First-principles data

Formula  Space group  System  Method  Cell volume per atom [Å³/atom]  lab value
CaTaIr2Al  I-4m2  -  DFT-PBEsol  19.0  -
AlGa2In2As5  No. 119  +0.8% (001) biaxial strain  PET-OMat-S (machine-learned potential)  26.2  -
InGa2Al3Sb6  P3m1  -2% biaxial strain in the (11-20) plane  DFT-PBEsol  29.1  -
In4NP2As  R3m  at 8 GPa  DFT-HSE06  21.6  -
GaLaOSe2  No. 57  -  HSE12s+SOC  20.2  -
PdHfSi  No. 12  -  PET-OMAD-S (machine-learned potential)  15.9  PdHfSi (Pnma): volume 16.05 Å³/atom (diffraction)
CsRb2KH4  Cmmm  -  OFR2  26.0  -
MgTe  No. 136  -  DFT (LDA)  34.3  MgTe (P63mc): volume 32.42 Å³/atom (diffraction)
MgCa3O4  No. 65  -1.6% axial strain in the [001] direction  DFT-PBEsol  12.4  -
GaZnNb4C2  No. 187  -  DFT-HSE06  14.4  -
Y2TlCsSe4  No. 187  -  vdW-DF3-opt1  29.6  -
Rb3KO2  P-4m2  -  DFT-r2SCAN  24.7  -
Si2CGe  Pmm2  -0.75% uniaxial strain along [010]  optB86b-vdW  15.6  -
NbS2  No. 194  -  rVV10  19.7  -
zinc-blende Si0.5Ge0.5  No. 216  -  DFT-PBEsol  21.2  -
RhYSi  No. 129  -  DFT-PBEsol  18.3  -
Be2Cs2PAs  No. 187  -  DFT-r2SCAN  25.5  -
TaFeF6  No. 225  -  r²SCAN+rVV10  16.0  -
ordered Sr0.5Ca0.5O  No. 141  +1.5% axial strain in the [110] direction  DFT-PBEsol  15.3  -
LuPtP  Amm2  -  SevenNet-0 (machine-learned potential)  18.4  -
Ga5HfTi2  No. 107  -  DFT-r2SCAN  16.3  -
AuNa3  I4/mmm  -  DFT-r2SCAN  23.8  -
NiMoTi2  No. 65  -  EAM (force field)  15.5  -
InLa2BaN  No. 123  -  r²SCAN+SOC  29.4  -